Simulation summary

With r²SCAN, we obtain for Cu4Dy3Ge4 (space group Immm) a highest phonon energy of 30 meV.

With r²SCAN, we obtain for Bi2TmO4I (space group P4/mmm) a static dielectric constant of 24.

Calculations on barium dihydride (space group P6_3/mmc) with r²SCAN (remark: has imaginary modes; without LO-TO splitting) yield a highest zone-center phonon frequency of 960 cm-1.

With r2SCAN+U, we obtain for FeMg2O4 (space group Cmmm) (at 300 kelvin) a median speed (heat carriers along the worst direction) of 3.5 km/s and a median lifetime (heat carriers along the worst direction) of 8.5 ps.

Calculations on molybdic anhydride (space group Pc) (at 300 kelvin) with r²SCAN yield a lattice thermal conductivity of 4.5 W/(m K), an isotopically pure lattice thermal conductivity of 4.6 W/(m K), a lattice thermal conductivity in 100 nm grains of 3.9 W/(m K), a lattice thermal diffusivity of 2.1 mm²/s, an isochoric heat capacity of 2.21 MJ/(m³ K) and a heat capacity weighted anharmonic linewidth percent of frequency of 2.1.

Calculations on indium(II) selenide (space group C2/m) with r2SCAN+rVV10 (remark: without LO-TO splitting) yield a highest zone-center phonon frequency of 227 cm-1. As measured, InSe (gamma (layered), R3m) has a highest zone-centre phonon of 227 cm⁻¹ (Raman).

Calculations on calcium gallium sulfide (space group Fddd) (at 600 kelvin) with r²SCAN yield a lattice thermal conductivity within one 100 nm grain (a) of 1.3 W/(m K), a lattice thermal conductivity within one 100 nm grain (b) of 1.1 W/(m K) and a lattice thermal conductivity within one 100 nm grain (c) of 0.69 W/(m K).

With r2SCAN+rVV10, we obtain for Sr2SeS (space group R-3m) (at 600 kelvin) a lattice thermal conductivity of 3.9 W/(m K), an isotopically pure lattice thermal conductivity of 3.9 W/(m K), a lattice thermal conductivity in 100 nm grains of 3.0 W/(m K), a lattice thermal diffusivity of 2.7 mm²/s, an isochoric heat capacity of 1.42 MJ/(m³ K) and a heat capacity weighted anharmonic linewidth percent of frequency of 2.4.